Task: estimate the SevenNet-l3i5 (machine-learned potential) result for ScAl<sub>3</sub>O<sub>6</sub> (No. 187) (remark: without LO-TO splitting).
Answer: top zone-centre optical mode 844 1/cm

Task: estimate the r2SCAN+rVV10 result for Mn<sub>2</sub>CoAl (No. 216) ((110) biaxial strain, ε = +1.5%) (remark: doubtful: the run may have ended in a false, metastable or unconverged electronic or spin state).
Answer: maximum spin magnetic moment on a single atom 3.669 μ_B

Q: What does PET-OMat-S (machine-learned potential) give for ScZrRuCo (No. 99)?
A: The heat of formation is -0.50 eV atom⁻¹.

Task: estimate the HSE06 hybrid DFT result for Sr<sub>2</sub>AgAuAsPO<sub>8</sub> (No. 38).
Answer: compression modulus 89 GPa

Q: What does DFT (PBEsol) give for Hg<sub>2</sub>Zn<sub>3</sub>S<sub>2</sub>Te<sub>3</sub> (No. 160) ((10-10) biaxial strain, ε = -0.5%)?
A: The volume is 26.6 Å^3/atom.

Task: estimate the DFT-LDA result for Ca2AuSb (Fm-3m).
Answer: heat of formation -0.96 eV atom⁻¹

As measured, NaCoO2 (R-3m) has a highest zone-centre phonon of 586 cm⁻¹ (powder, Raman scattering).
Q: What does DFT (PBEsol) give for NaCoO<sub>2</sub> (sodium cobalt oxide) (No. 129) (remark: not the ground state; doubtful: two programs disagree under PBEsol; without LO-TO splitting)?
A: The top zone-centre optical mode is 772 1/cm.

Task: estimate the PET-OMat-S (machine-learned potential) result for Y<sub>2</sub>Pt<sub>3</sub>CuAl<sub>2</sub> (No. 156).
Answer: heat of formation -1.02 eV atom⁻¹

Task: estimate the DFT-LDA result for chalcopyrite cadmium germanium phosphide ((001) biaxial strain, ε = -0.5%).
Answer: strain energy E<sub>s</sub> 0.409 meV/atom and half-trace of the in-plane stress tensor (compression negative) -0.538 GPa

Q: What does HSE06 hybrid DFT give for PbSnTe<sub>2</sub> (No. 160) (under uniaxial strain of +2.4% in the [1-100] direction)?
A: The strain averaged over the two transverse directions is -0.762 %.

Task: estimate the HSE06 hybrid DFT result for Ca<sub>4</sub>AlGa<sub>3</sub>O<sub>10</sub> (No. 42).
Answer: heat of formation -2.61 eV atom⁻¹

Q: What does r2SCAN meta-GGA give for PtGe<sub>4</sub>S<sub>2</sub>Se<sub>3</sub> (No. 160)?
A: The heat of formation is -0.08 eV atom⁻¹.